formula  space group  system  functional  remark  calculated E_gap [eV]  experimental value
Ba4Pd2HfO8  Cmmm  -  HSE  -  1.85  -
KSr4Ag2Si2Cl2F  R-3m  -  r2SCAN+rVV10  -  0.00  -
PrNiIn2  Cmcm  -  r²SCAN  4f levels left out  0.00  -
Na23AuSi12O36  P1  -  HSE  -  4.83  -
CsBa2Ta3O10  P4/mmm  -  HSE  -  3.35  -
TiWFe4Al2  P4/mmm  -  HSE  -  0.86  -
Ga3F8  I4/mmm  -  r²SCAN  -  4.61  -
W3Si8N14  P-6m2  -  HSE  -  1.41  -
(NH4)3LiSn4F12  P1  -  HSEsol  -  4.92  -
CsBaIr4As4  P4/mmm  -  r²SCAN  -  0.00  -
Mg46N31H3  P1  -  r2SCANh  -  2.40  -
ZnInAl2AsSe4  P1  -  HSE  -  2.66  -
Rb4Hf2B7N7F12  P3  -  r²SCAN  -  4.81  -
InNHF  P21  -  HSE06+D3  -  2.48  -
CuCl2  Pnnm  -  HSE  -  2.88  -
Ca27Po2S25  Immm  -  HSE  -  2.61  -
NaGaTe2  I-42d  -  HSE  -  2.30  -
Ga24NbB7N32  P1  -  HSE  -  1.52  -
SmNiO3  R-3  -  HSE  4f levels left out  1.49  -
CuPO3  Pnma  -  r2SCAN+rVV10  -  2.35  -
TaPt9Sn2  P63/mmc  -  r²SCAN  -  0.00  -
Ca15Eu(O2)16  Cm  -  r²SCAN  -  0.52  -
Hf23In12  P-62m  spin-restricted  r²SCAN  -  0.00  -
AuGa15As15I  Pm  -  r2SCANh  -  0.92  -
Hf29TiO32N18  Cm  -  HSE  -  1.32  -
zircon-type YAsO4  I41/amd  -  HSE  -  6.11  -
defect chalcopyrite HgGa2S4  I-4  -  DD-RSH-CAM with spin-orbit coupling  -  3.15  band gap = 2.84 eV
CuSbF6  Fm-3m  -  HSE  -  0.48  -
Lu2O2Te  Amm2  -  DD-r2SCANH with spin-orbit coupling  -  2.18  -
Ga5IrSi3O15  P21/m  -  HSEsol  -  3.04  -
CdSn23O36  P1  -  HSE  -  2.84  -
Ge3MoTe3O2F16  C2  -  DD-r2SCANH with spin-orbit coupling  -  3.69  -